h-scandium(III) nitride [P63/mmc, No. 194] | GGA-PBE | cell volume per atom: 13.6 Å³/atom; vs expt.: ScN (Fm-3m): volume = 11.46 Å³/atom (diffraction)
rocksalt aluminium nitride, -2% biaxial strain in the (001) plane | MEAM (force field) | lowest zone-center optical phonon frequency (negative if imaginary): 296.0 cm⁻¹
DyRuSi [Pnma, No. 62] | r²SCAN | theoretical energy gap: 0.00 eV
strontium acetylide-II [C2/c, No. 15], -2% uniaxial strain along [001] | rSCAN (remark: doubtful) | hole effective mass (harmonic mean over directions): 3.230 m₀
TaW3S8 [Cm, No. 8], -2% biaxial strain in the (100) plane | LDA | E_strain: 13.65 meV per atom | mean in-plane normal stress in the tension-positive convention: -6.620 GPa
OsFe2Rh11C6 [Cm, No. 8] | GGA-PBE | lattice parameter along the a axis: 13.02 Å | b-axis length: 7.442 Å | unit-cell parameter c: 4.775 Å | β (conventional cell): 93.10 deg
VRe3 [Cmmm] | GGA-PBEsol | heat of formation: 0.03 eV/atom
Zr2SnPtS8 [C2/m], -1.2% biaxial strain in the (100) plane | GGA-PBE | theoretical direct gap E_g,dir: 0.701 eV